Simulation summary

When the (10-11) face of trigonal Tl2CrF6 (P-3m1) (10.4 Å film) is calculated with GGA-PBEsol, the N(E) within ~0.2 eV of E_F is 0.797 states/eV per atom, the spin polarization ratio near the Fermi energy is 100 % and the highest spin moment of any atom is 1.817 μB.
We ran HSE on a 2D slab of CoO8Cl2 and found that its VBM depth below vacuum is 9.35 eV.
We ran rev-vdW-DF2 on monoclinic RuInI6 (C2) and found that its cell length a is 7.118 Å, its unit cell dimension b is 12.38 Å, its c is 6.899 Å, its crystallographic density D_x is 5.686 g/cc, its average nearest-neighbor distance is 2.726 Å and its ∠(a, c) of the conventional cell is 110.1 deg.
When the (010) surface of Rb2CuTaSe4 (Fddd) (13.8 Å film) is calculated with PET-OMat-S+D3(BJ) (machine-learned potential), the γ_surf is 0.36 J m⁻².
When a (0001)-oriented slab of V4Mo (about 9 Å thick ({111} on the underlying cubic axes), with Nb for the outermost V) is calculated with HSE, the work function Φ is 3.16 eV.
When the point defect Ta_{Nb} in A15 niobium-tin (Pm-3n) (1 in 24) is calculated with r²SCAN, the cell length a is 5.304 Å and the relative change in mean atomic volume is -0.045 %.
We ran SG4 on the (110) face of orthorhombic Ba3Pb5 (Cmcm) (14.0 Å film) and found that its work function Φ is 2.79 eV.
We ran GGA-PBEsol on monoclinic TaNbCr2B4 (Cm) and found that its calculated band-gap energy is 0.00 eV.
We ran HSE on the neutral point defect V_{Cd} (site 1 of 2) in triclinic PbCdSnTe3 (P1) (36-atom cell, from the pure elements) (remark: doubtful: it includes the strain energy of another functional's geometry) and found that its formation energy E_f is 1.15 eV.
When the neutral point defect V_{O} (site 3 of 4) in rhombohedral zinc germanate (42-atom cell, from the pure elements) is calculated with r²SCAN, the formation energy E_f is 4.04 eV.
When the (001) surface of YAgSnTe3 (P21/m) (9.4 Å film) is calculated with HISS+SOC, the VBM depth below vacuum is 5.63 eV.
When the point defect Ge_{N} in monoclinic zinc cyanamide (C2) (1 in 16) is calculated with RS-DDH, the calculated occupied-unoccupied gap is 2.326 eV, the total magnetic moment per cell is 1 μB and the highest spin moment of any atom is 0.120 μB.
We ran EAM (force field) on the (110) surface of Ni2AuCu (P4mm) (7.7 Å film) and found that its γ_surf is 1.43 J m⁻².
We ran r2SCAN+SOC on trigonal Sr2Zn6In (P-3m1) and found that its enthalpy of formation is -0.24 eV per atom.
When the point defect Mg_{Pb} in trigonal LaPdPb (P31m) (1 in 9) is calculated with vdW-DF2, the N(E) within ~0.4 eV of E_F is 0.516 states/eV per atom.
When MgZnGa (C2/m) is calculated with r²SCAN, the calculated band-gap energy is 0.00 eV.
We ran GGA-PBEsol on tetragonal CaY2Pd (P4/mmm) (remark: doubtful) and found that its mean magnitude of the group velocity on the Fermi surface is 3.016 10⁵ m/s.
When quaternary Heusler CrFeCoGe (F-43m) is calculated with r²SCAN (remark: doubtful: it includes the strain energy of another functional's geometry), the enthalpy of formation is 0.05 eV per atom.
When hexagonal cadmium oxide (P63/mmc) is calculated with DFT-LDA, the N(E) within ~0.2 eV of E_F is 0.156 states/eV per atom and the mean magnitude of the group velocity on the Fermi surface is 1.737 10⁵ m/s.
We ran r2SCAN+SOC on the (100) surface of Ba2CaReO6 (I4/m) (8.8 Å film) (remark: doubtful: it includes the strain energy of another functional's geometry) and found that its γ_surf is 1.09 J m⁻².
We ran AM05 on wolframite nickel tungstate (remark: not the ground state) and found that its highest spin moment of any atom is 1.509 μB. When it is measured, the ordered moment is 2.25 μB (for Ni, by neutron diffraction, on a single crystal).
When tetragonal CaMgLaAg (P4mm) is calculated with GGA-PBEsol, the bulk modulus K is 37 GPa.
When orthorhombic CaMgC3 (Pmn21) is calculated with DFT-LDA, the average volume per atom is 14.0 Å^3/atom.
When the point defect Ir_{Zn} in wurtzite-stannite copper zinc germanium sulfide (1 in 4) is calculated with HSE, the cell length a is 7.468 Å, the unit cell dimension b is 6.434 Å, the c is 6.255 Å, the average nearest-neighbor distance at the 4-coordinate dopant site is 2.326 Å and the relative change in mean atomic volume is -0.828 %.